Computed values

CsNC (Amm2) / PBEsol+D3(BJ) / orientationally averaged effective hole mass (harmonic average): 1.687 m_0
ordered Sn<sub>0.5</sub>Ge<sub>0.5</sub> (No. 25) / SevenNet-l3i5 (machine-learned potential) / atomic volume: 29.2 Å^3/atom
SrMn4Ga12 (Im-3m) / PBE / highest spin magnetic moment among all atomic sites: 1.080 Bohr magnetons
InGaSeTe<sub>2</sub>, 2D form, keeping the InSbSeTe<sub>2</sub> lattice / PBE / ionisation energy: 5.12 eV
C<sub>3</sub>Si<sub>3</sub>N<sub>8</sub> (No. 6) / HSE06@PBE / computed smallest direct gap: 3.979 eV
hcp Y (P63/mmc), +1.2% biaxial strain in the (0001) plane / MEAM (force field) (remark: without LO-TO splitting) / top zone-centre optical mode: 137 1/cm
HfTi2Se6, sheet, +1.2% uniaxial strain in its plane, at right angles to a shortest lattice vector / HSEsol (remark: doubtful: the step to a band edge, which was taken from another method's bands, may not hold here) / computed smallest direct gap: 0.743 eV
rock-salt SnSb / PBE / atomic volume: 29.6 Å^3/atom [measured: volume 28.79 Å³/atom (diffraction)]
ordered Zr<sub>0.25</sub>Hf<sub>0.75</sub>O<sub>2</sub> (No. 8) / r²SCAN (remark: doubtful: it includes the strain energy of another functional's geometry) / ΔE<sub>f</sub>: -3.81 eV per atom
MoRu<sub>2</sub>Co (No. 123) / MACE-MPA-0 (machine-learned potential) (remark: without LO-TO splitting) / top zone-centre optical mode: 175 1/cm
ordered Zr<sub>0.25</sub>Ti<sub>0.75</sub>O<sub>2</sub> (No. 8), sheared by +4.5% between the [001] and [010] axes / PET-OMAD-S+D3(BJ) (machine-learned potential) / E<sub>strained</sub> − E<sub>unstrained</sub>: 3.519 meV/atom / τ<sub>shear</sub>: 2.112 GPa
CsCl-type CuZr / PBEsol / DOS within ~0.2 eV of E<sub>F</sub>: 1.354 states/eV per atom / Fermi velocity averaged over the Fermi surface: 3.060 10⁵ m/s
NbMo<sub>3</sub>N<sub>4</sub> (No. 187) / PBE / DOS within ~0.2 eV of E<sub>F</sub>: 0.345 states/eV per atom
ordered Hf<sub>0.5</sub>Ti<sub>0.5</sub>O<sub>2</sub> (No. 115), 3 GPa / r²SCAN / volume strain ε<sub>V</sub>: -1.549 %
oldhamite (CaS) / PBE (remark: without LO-TO splitting) / top zone-centre optical mode: 216 1/cm [measured: highest zone-centre phonon 229 cm⁻¹ (single crystal, infrared reflection)]
ordered PbS<sub>0.5</sub>Se<sub>0.5</sub>, 2D form, under an in-plane biaxial strain of +0.5% / LDA / E<sub>strained</sub> − E<sub>unstrained</sub>: 0.576 meV/atom / mean in-plane stress (σ<sub>xx</sub> + σ<sub>yy</sub>)/2 (negative in compression): 0.449 N/m
InAlAsSb (No. 25), +0.5% (001) biaxial strain / PET-MAD-S 1.6 (machine-learned potential) / atomic volume: 28.8 Å^3/atom
Ru3HgC (Pm-3m), -2% uniaxial strain along [110] / PBEsol (remark: doubtful) / magnetic moment per atom: 0.00 μB per atom
GeGa<sub>2</sub>Te<sub>4</sub> (No. 119) / PBEsol / DOS within ~0.2 eV of E<sub>F</sub>: 0.530 states/eV per atom
FeCo2Pt2 (I4/mmm) / EAM (force field) (remark: doubtful: it relaxed to a cell whose proportions differ from the given one's by over 8%) / C<sub>44</sub>: 103.9 GPa / ν<sub>H</sub>: 0.376 / polycrystalline P-wave velocity: 4.529 km/s / S-wave velocity of the polycrystalline material: 2.019 km/s / Debye temperature from elastic constants: 294.2 K
TeMo<sub>3</sub>O<sub>12</sub> (No. 6) / rVV10 (remark: doubtful) / DOS within ~0.4 eV of E<sub>F</sub>: 0.108 states/eV per atom
Ba2FeTaO6 (P4/mmm), +3% shear strain between [001] and [110] / PET-OMat-S (machine-learned potential) / E<sub>strained</sub> − E<sub>unstrained</sub>: 3.809 meV/atom / τ<sub>shear</sub>: 2.919 GPa
Ba<sub>3</sub>TaHf<sub>2</sub>O<sub>9</sub> (No. 123) / PBE / density ρ: 8.310 g/cm³ / ⟨d<sub>NN</sub>⟩: 2.251 Å / unit-cell edge length a: 4.173 Å / c-axis lattice parameter: 12.55 Å / mean bond length between the Hf site and its 6 nearest neighbours: 2.097 Å
YScInN<sub>3</sub> (No. 44) / PBEsol / atomic volume: 12.7 Å^3/atom